According to PBEsol, orthorhombic indium monosulfide (relaxed from the Pnnm structure) has a cell length a of 4.357 Å, a b of 10.70 Å, a lattice parameter c of 3.951 Å, a density of 5.294 g/cm3, an average nearest-neighbor distance of 2.517 Å and a minimum distance from In to any other atom of 2.517 Å. Measurements on InS (Pnnm) find a = 4.451, b = 10.65, c = 3.946 Å (orthorhombic, single crystal, 275 K, single-crystal X-ray diffraction, on the paper's own axes) and a density of 5.18 g/cm³. According to r2SCAN, ordered Sn0.125Si0.875 (Amm2) has a cell length a of 3.943 Å, a b of 7.896 Å, a lattice parameter c of 11.17 Å, a density of 3.011 g/cm3, an average nearest-neighbor distance of 2.381 Å and a shortest Sn–X distance (X in the first shell) of 2.507 Å. According to PBEsol, SnGe2O6 (C2/c) has a cell length a of 10.05 Å, a b of 9.038 Å, a lattice parameter c of 5.619 Å, a density of 4.971 g/cm3, an average nearest-neighbor distance of 1.780 Å and a conventional unit cell angle β of 109.5 deg. At the PBE level, Sc2RuBiO6 (R3) (biaxial ε_∥ = -1.5%, (0001) plane) shows a cell length a of 5.396 Å, a lattice parameter c of 15.06 Å, a density of 6.507 g/cm3, an average nearest-neighbor distance of 2.071 Å, a shortest Sc–X distance (X in the first shell) of 2.039 Å and a distance from scandium to the furthest atom in its first coordination sphere of 2.282 Å. According to PBEsol, RuCuAl4 (P4/mmm) has a cell length a of 4.265 Å, a lattice parameter c of 5.396 Å, a density of 4.610 g/cm3 and an average nearest-neighbor distance of 2.518 Å. At the PBEsol level, GaVS4 (Cmmm) (at 5 GPa) shows a cell length a of 7.766 Å, a b of 8.062 Å, a lattice parameter c of 3.364 Å, a density of 3.925 g/cm3, an average nearest-neighbor distance of 2.295 Å and a distance from gallium to the furthest atom in its first coordination sphere of 2.464 Å. At the PBE+D3(BJ) level, TaSe2 (tantalum diselenide) (P6_3/mmc) shows a cell length a of 3.425 Å, a lattice parameter c of 12.70 Å, a density of 8.726 g/cm3 and an average nearest-neighbor distance of 2.596 Å. In experiments on it, a = 3.437, c = 12.8 Å (powder XRD) and the density is 8.669 g/cm³ (2H). At the PBEsol level, Fe2CoPd (P4/mmm) shows a cell length a of 3.679 Å, a lattice parameter c of 3.565 Å, a density of 9.536 g/cm3, an average nearest-neighbor distance of 2.561 Å, a shortest Pd–X distance (X in the first shell) of 2.561 Å and a distance from palladium to the furthest atom in its first coordination sphere of 2.601 Å. According to PBE, gamma′-Fe4C (NSP calculation) has a cell length a of 3.681 Å, a density of 7.836 g/cm3 and an average nearest-neighbor distance of 1.993 Å. At the PBE level, Co2AgCu2 (R-3m) (+2.4% biaxial strain in the (0001) plane) shows a cell length a of 2.695 Å, a lattice parameter c of 31.55 Å, a density of 8.857 g/cm3, an average nearest-neighbor distance of 2.529 Å, a shortest Cu–X distance (X in the first shell) of 2.559 Å and a distance from copper to the furthest atom in its first coordination sphere of 2.779 Å. At the PBEsol level, Ta2TiC3 (C2/m) (-3% strain applied along the [100] axis) shows a cell length a of 13.16 Å, a b of 3.128 Å, a lattice parameter c of 6.238 Å, a density of 11.81 g/cm3, an average nearest-neighbor distance of 2.127 Å and a shortest C–X distance (X in the first shell) of 2.101 Å. At the r2SCAN level, KMgBi (P4/nmm) shows a cell length a of 4.900 Å, a lattice parameter c of 8.409 Å, a density of 4.480 g/cm3 and an average nearest-neighbor distance of 3.220 Å. In the lab, it shows a = 4.881, c = 8.382 Å.